Calculated properties

Compound & Space group & Case & Method & Remark & Result & observed \\
\hline
monoclinic CdAu₂F₈ & C2/m & - & r2SCAN+rVV10 & - & atomic volume 14.7 Å³ per atom & CdAu2F8 (P4/mcc): volume = 15.55 Å³/atom (diffraction) \\
YRhCuSi2 & I-4m2 & - & HSE06 hybrid DFT & - & calculated band gap 0.00 eV & - \\
tetragonal MgHgSnPbP₄ & I-4 & - & PET-MAD-S 1.6 (machine-learned potential) & - & elastic stiffness coefficient c44 33.27 GPa; highest Γ-point phonon frequency of the simulation cell 358.4 1/cm; mixing energy relative to MgHgSn₂P₄ and MgHgPb₂P₄ in the I-4 structure -0.878 meV/atom; isotropic Poisson ratio (VRH) 0.320; longitudinal acoustic velocity (polycrystalline average) 4.124 km s⁻¹; transverse wave speed c_T in a polycrystalline solid 2.122 km s⁻¹ & - \\
BaAg5 & P6/mmm & - & DFT (PBEsol) & - & room-temperature resistivity 21.1 μΩ-cm & - \\
rhombohedral LaPdCuGa & R3m & - & MACE-MPA-0 (machine-learned potential) & without LO-TO splitting & top zone-centre optical mode 188 1/cm & - \\
monoclinic ordered Zr₀.₅Ti₀.₅Te₂ & P2/m & under biaxial strain of -1.2% in the (100) plane & r2SCAN+D3(BJ) & doubtful & electronic density of states near the Fermi level (within about 0.2 eV) 0.303 states/eV per atom & - \\
trigonal RbAu₃Te₂ & P-3m1 & - & PET-OMat-S (machine-learned potential) & - & E_form -0.40 eV/atom & - \\
rhombohedral ordered ZnS₀.₈Te₀.₂ & R3m & - & TASK & - & m_e* 0.23 mₑ & - \\
hexagonal La₂PdCuGe₂ & P-6m2 & - & DFT (PBEsol) & - & atomic volume 21.9 Å³ per atom & - \\
tetragonal Ga₄N₂PAs & I-42m & - & optB88-vdW & - & atomic volume 16.5 Å³ per atom & - \\
triclinic ordered AlTe₀.₇₅Se₀.₂₅At & P1 & pressurized to 2 GPa & DFT-LDA & - & atomic volume 31.4 Å³ per atom & - \\
cubic NaCaCdP & F-43m & - & PET-OMAD-S (machine-learned potential) & - & frequency of the lowest Γ-point optical mode (negative values denote imaginary frequencies) 85.50 1/cm & - \\
tetragonal V₅MoNi₂ & P-4m2 & - & PET-OMat-S (machine-learned potential) & - & transverse wave speed c_T in a polycrystalline solid 3.518 km s⁻¹; elastic-constant Debye temperature T_D 497.5 K & - \\
rhombohedral In₂Al₃AsBi₄ & R3m & - & DFT (PBEsol) & - & E_form 0.06 eV/atom & - \\
Ca6SnPbNF & F-43m & - & DFT (PBEsol) & doubtful: the gap is so narrow that the bands may be crossed or inverted & calculated band gap 0.08 eV & - \\
trigonal ordered Hg₀.₅Zn₀.₅S₀.₈₇₅Se₀.₁₂₅ & P3m1 & - & PET-OMat-S (machine-learned potential) & without LO-TO splitting & top zone-centre optical mode 313 1/cm & - \\
LiZrSe2 & P-3m1 & - & DFT (PBEsol) & - & atomic volume 19.4 Å³ per atom & - \\
R-Nb₂O₅ & - & uniaxially strained by +1% along [010] & DD-r2SCANH & - & calculated minimum direct energy gap 5.148 eV & unstrained Nb2O5 (orthorhombic, Pbam): band gap = 3.5 eV \\
Ni2MgSb & Fm-3m & - & SCAN & - & atomic volume 14.0 Å³ per atom & volume = 13.84 Å³/atom (diffraction) \\
orthorhombic Ga₂Sb₄N₃As₃ & Pmm2 & - & DFT (PBEsol) & - & electronic density of states near the Fermi level (within about 0.4 eV) 0.253 states/eV per atom & - \\
tetragonal ZrPtPd₂ & P4/mmm & - & PET-OMAD-S (machine-learned potential) & - & Hill-averaged shear modulus G_H 91.92 GPa; Young's modulus (Voigt–Reuss–Hill average) 237.7 GPa; elastic stiffness coefficient c11 290.4 GPa; elastic stiffness coefficient c12 151.3 GPa; elastic stiffness coefficient c13 138.7 GPa; elastic stiffness coefficient c33 286.1 GPa & - \\
tetragonal Rh₂Pd₃ & I4/mmm & same cell size and shape as Rh₂Ni₃ & SOGGA & - & electronic density of states near the Fermi level (within about 0.2 eV) 1.250 states/eV per atom & - \\
hexagonal HfZrCTe & P6₃mc & - & DFT-LDA & - & calculated band gap 0.00 eV & - \\
tetragonal CaNi₃B & P4mm & - & SevenNet-l3i5 (machine-learned potential) & - & incompressibility 146 GPa & - \\